DFT results

Formula	Space group	System	Functional	Remark	Result	measured
Ge3S4Te2	P3m1	-	vdW-DF3-opt2	-	atomic volume 22 Å3/atom	-
NbFe2In	#225	(110) plane strained biaxially by -1%	HSE	without LO-TO splitting	ω_max(Γ) 289 1/cm	-
infinite-layer CaFeO2	#123	-	HSE	-	lowest zone-centre optic mode frequency (negative when imaginary) -179.3 1/cm	-
ordered In0.2Al0.8N	#44	(001) plane strained biaxially by -1%	GGA-PBEsol	without LO-TO splitting	ω_max(Γ) 779 1/cm	-
MoN	I4/mmm	on the lattice of CrN	PBEsol+DMFT	-	highest long-lived on-site d-electron moment in the paramagnetic (PM) phase 0.145 μ_B; largest equal-time local magnetic moment of any d shell 1.656 μ_B; quasiparticle mass renormalisation 1.151	-
Zr3S3Se2Te	#8	(001) plane strained biaxially by +0.75%	r2SCAN+D3(BJ)	-	atomic volume 26 Å3/atom	-
Hf2TiSSe5	Cm	at 3 GPa	rVV10	-	theoretical band-gap energy 0.0 eV	-
Mg6AlIn	P4/mmm	-	HSE12	-	theoretical band-gap energy 0.0 eV	-
Ta3Co	#123	-	HSE	-	formation energy from the elements 0.1 eV per atom	-
BaAg2SiS4	#121	-	HSE	-	theoretical band-gap energy 2.0 eV	band gap = 2.2 eV (powder, diffuse reflectance)
CoAuCu	P3m1	+3% biaxial strain in the (11-20) plane, other dimensions held	EAM (force field)	-	lowest zone-centre optic mode frequency (negative when imaginary) 60.77 1/cm	-
Mg3Au2Ag	#123	-	r²SCAN	-	atomic volume 18 Å3/atom	-
LaCo2GeSi	I4mm	-	PET-OMat-S (machine-learned potential)	-	Hill shear modulus 62.02 GPa; aggregate Young's modulus Y (VRH) 156.0 GPa; elastic stiffness c11 196.2 GPa; elastic stiffness c12 64.58 GPa; elastic stiffness c13 83.39 GPa; elastic stiffness c33 125.5 GPa	-
Pd2AgGa	#123	-	HSE	-	theoretical band-gap energy 0.0 eV	-
ZrTi3C2S2	P3m1	-	HSE12s	-	electronic density of states near the Fermi level (within about 0.2 eV) 0.206 states/eV per atom	-
ErAu5	#216	-	r²SCAN	-	total magnetic moment per atom 0.4 Bohr magnetons per atom	-
Hf4IrAu	#123	+1% axial strain in the [001] direction	GGA-PBEsol	-	atomic volume 19 Å3/atom	-
MgHfPt4Zn2	#123	with the lattice vectors of MgHfRh4Zn2	GGA-PBEsol	-	electronic density of states near the Fermi level (within about 0.2 eV) 0.507 states/eV per atom	-
ThTlInF6	P-6	+1.5% biaxial strain in the (0001) plane	GGA-PBEsol	-	average electronic part of the relative permittivity 3.493; n_∞ (orientational average) 1.869	-
SrCu2Se2	#139	-	GGA-PBEsol	doubtful	hole effective mass (harmonic mean over directions) 1.043 m₀	-
K2Na2Cd4Bi3As	#107	-	PET-OMat-S (machine-learned potential)	-	Hill shear modulus 3.74 GPa; aggregate Young's modulus Y (VRH) 10.49 GPa; largest normal-mode wavenumber at the simulation cell's Brillouin-zone center 140.5 1/cm; ΔE_mix vs. P4mm KNaCd2Bi2 and P4mm KNaCd2As2 16.62 meV per atom; Poisson's ratio from the Hill-averaged bulk and shear moduli 0.403; v_L (polycrystal) 2.039 km s⁻¹	-
Al4Se3SCl4	#156	-	PET-OMAD-S+D3(BJ) (machine-learned potential)	-	Hill shear modulus 14.31 GPa; aggregate Young's modulus Y (VRH) 36.50 GPa; elastic stiffness c11 76.09 GPa; elastic stiffness c12 22.61 GPa; elastic stiffness c13 7.48 GPa; elastic stiffness c33 37.00 GPa	-
BaMgO2	#129	at a pressure of 4 GPa	HSE	-	relative volume change -3.641 %	-
ordered Na0.5K0.5In0.5Ga0.5F3	#216	+3% [001]/[110] shear strain	PET-OMat-S+D3(BJ) (machine-learned potential)	without LO-TO splitting	ω_max(Γ) 512 1/cm	-